Crystal; Symmetry; Case; Method; Result; expt.
monoclinic BeCdHgSe3; #8; -; r²SCAN; "crystal density 6.306 g cm⁻³; mean nearest-neighbour distance 2.379 Å; unit cell dimension a 13.61 Å; b 4.049 Å; cell length c 5.925 Å; lattice angle β of the conventional cell 115.7 °"; -
orthorhombic FeGa2; #70; -; r²SCAN; "crystal density 8.440 g cm⁻³; mean nearest-neighbour distance 2.472 Å; unit cell dimension a 4.610 Å; b 7.930 Å; cell length c 8.407 Å; average distance d_avg from Ga to the 10 nearest atoms 2.590 Å"; -
orthorhombic KLiTlTaSe4; #23; -; r²SCAN; "crystal density 5.503 g cm⁻³; mean nearest-neighbour distance 2.684 Å; unit cell dimension a 6.806 Å; b 8.081 Å; cell length c 8.200 Å; mean Li-site bond distance (CN = 4) 2.716 Å"; -
rhombohedral BaSrBiI; #160; -; HSE06; "crystal density 5.236 g cm⁻³; mean nearest-neighbour distance 3.446 Å; unit cell dimension a 5.029 Å; cell length c 24.37 Å; mean Bi-site bond distance (CN = 6) 3.390 Å"; -
orthorhombic LaLuInF7; #38; -; r²SCAN; "crystal density 5.104 g cm⁻³; mean nearest-neighbour distance 2.267 Å; unit cell dimension a 4.379 Å; b 7.194 Å; cell length c 11.60 Å; mean La-site bond distance (CN = 7) 2.359 Å"; -
cubic VW; #227; -; r²SCAN; "crystal density 13.33 g cm⁻³; mean nearest-neighbour distance 2.668 Å; unit cell dimension a 6.162 Å; mean V-site bond distance (CN = 8) 2.668 Å"; -
tetragonal SnSi7; #115; -; r²SCAN; "crystal density 3.016 g cm⁻³; mean nearest-neighbour distance 2.394 Å; unit cell dimension a 3.936 Å; cell length c 11.21 Å; mean Sn-site bond distance (CN = 4) 2.543 Å"; -
rhombohedral InAl3AsSb3; #160; -; r²SCAN; "crystal density 4.525 g cm⁻³; mean nearest-neighbour distance 2.615 Å; unit cell dimension a 4.357 Å; cell length c 42.59 Å; mean As-site bond distance (CN = 4) 2.611 Å"; -
Ge2MgS2Te; P3m1; -; PBEsol; "crystal density 4.690 g cm⁻³; mean nearest-neighbour distance 2.657 Å; unit cell dimension a 3.920 Å; cell length c 9.611 Å; mean Mg-site bond distance (CN = 3) 2.538 Å"; -
elemental silicon-III; -; +3% uniaxial strain along [001]; r²SCAN; "crystal density 2.492 g cm⁻³; mean nearest-neighbour distance 2.322 Å; shortest Si–neighbor distance in the first coordination shell 2.322 Å; distance from silicon to the furthest atom in its first coordination sphere 2.431 Å; mean lateral strain ε_lat -0.453 %"; Si (Si-III (gamma), cubic, Ia-3): density = 2.559 g/cm³ (metastable, after pressure release)
tetragonal PrSeF; #129; -; PBEsol; "crystal density 7.015 g cm⁻³; mean nearest-neighbour distance 2.678 Å; unit cell dimension a 3.987 Å; cell length c 7.115 Å; mean Se-site bond distance (CN = 13) 3.217 Å"; a = 4.05 Å (powder XRD)
CoAl4; R-3m; -; r²SCAN; "crystal density 3.841 g cm⁻³; mean nearest-neighbour distance 2.583 Å; unit cell dimension a 2.784 Å; cell length c 32.25 Å; mean Co-site bond distance (CN = 6) 2.450 Å"; -
trigonal Zr3Al3Si2C4; #164; -; r²SCAN; "crystal density 4.644 g cm⁻³; mean nearest-neighbour distance 2.283 Å; unit cell dimension a 3.233 Å; cell length c 18.13 Å; Zr-site bond distance averaged over the first neighbor shell 2.275 Å"; -
trigonal Ta2V3CN4; #156; -; r²SCAN; "crystal density 10.06 g cm⁻³; mean nearest-neighbour distance 2.123 Å; unit cell dimension a 2.851 Å; cell length c 13.66 Å; mean V-site bond distance (CN = 6) 2.106 Å"; -
cubic B4SbAs3; #215; -; r²SCAN; "crystal density 5.470 g cm⁻³; mean nearest-neighbour distance 2.113 Å; unit cell dimension a 4.909 Å; average distance d_avg from As to the 4 nearest atoms 2.100 Å; average distance d_avg from Sb to the 4 nearest atoms 2.209 Å"; -
trigonal Lu2In3Ga3N8; #156; -; HSE06; "crystal density 7.396 g cm⁻³; mean nearest-neighbour distance 2.049 Å; unit cell dimension a 3.440 Å; cell length c 22.25 Å; mean Lu-site bond distance (CN = 4) 2.158 Å"; -
tetragonal Na2NbO3F; #107; -; r²SCAN; "crystal density 3.681 g cm⁻³; mean nearest-neighbour distance 2.027 Å; unit cell dimension a 3.914 Å; cell length c 12.12 Å; mean Na-site bond distance (CN = 9) 2.672 Å"; -
wurtzite cadmium monoxide; -; started as Cmc21; r²SCAN; "crystal density 6.473 g cm⁻³; mean nearest-neighbour distance 2.200 Å; unit cell dimension a 3.665 Å; cell length c 5.663 Å; d_min(Cd–any atom) 2.200 Å"; CdO (cubic, Fm-3m): density = 8150 kg/m³ (298 K)
orthorhombic IrPt; #51; -; PBEsol; "crystal density 21.99 g cm⁻³; mean nearest-neighbour distance 2.695 Å; unit cell dimension a 4.541 Å; b 2.738 Å; cell length c 4.704 Å; mean Ir-site bond distance (CN = 12) 2.742 Å"; -
tetragonal CaPtN; #131; -; r²SCAN; "crystal density 8.196 g cm⁻³; mean nearest-neighbour distance 2.123 Å; unit cell dimension a 3.781 Å; cell length c 7.062 Å; mean Pt-site bond distance (CN = 2) 1.891 Å"; -
rhombohedral Pb4SSe3; #160; -; r²SCAN; "crystal density 6.135 g cm⁻³; mean nearest-neighbour distance 2.810 Å; unit cell dimension a 4.128 Å; cell length c 60.41 Å; mean Pb-site bond distance (CN = 4) 2.994 Å"; -
fluorite calcium difluoride; -; +1% uniaxial strain along [110]; r²SCAN; "crystal density 3.210 g cm⁻³; mean nearest-neighbour distance 2.350 Å; shortest Ca–neighbor distance in the first coordination shell 2.350 Å; distance from calcium to the furthest atom in its first coordination sphere 2.367 Å; mean lateral strain ε_lat -0.302 %"; unstrained CaF2 (cubic, Fm-3m): density = 3.18 g/cm³ (293 K)
TiTaSi2; P2/m; -; r²SCAN; "crystal density 7.741 g cm⁻³; mean nearest-neighbour distance 2.709 Å; unit cell dimension a 4.609 Å; b 2.849 Å; cell length c 4.949 Å; lattice angle β of the conventional cell 109.8 °"; -
SrAu2GaSn; I-4m2; -; r²SCAN; "crystal density 9.474 g cm⁻³; mean nearest-neighbour distance 2.870 Å; unit cell dimension a 4.474 Å; cell length c 11.73 Å; mean Ga-site bond distance (CN = 4) 2.725 Å"; -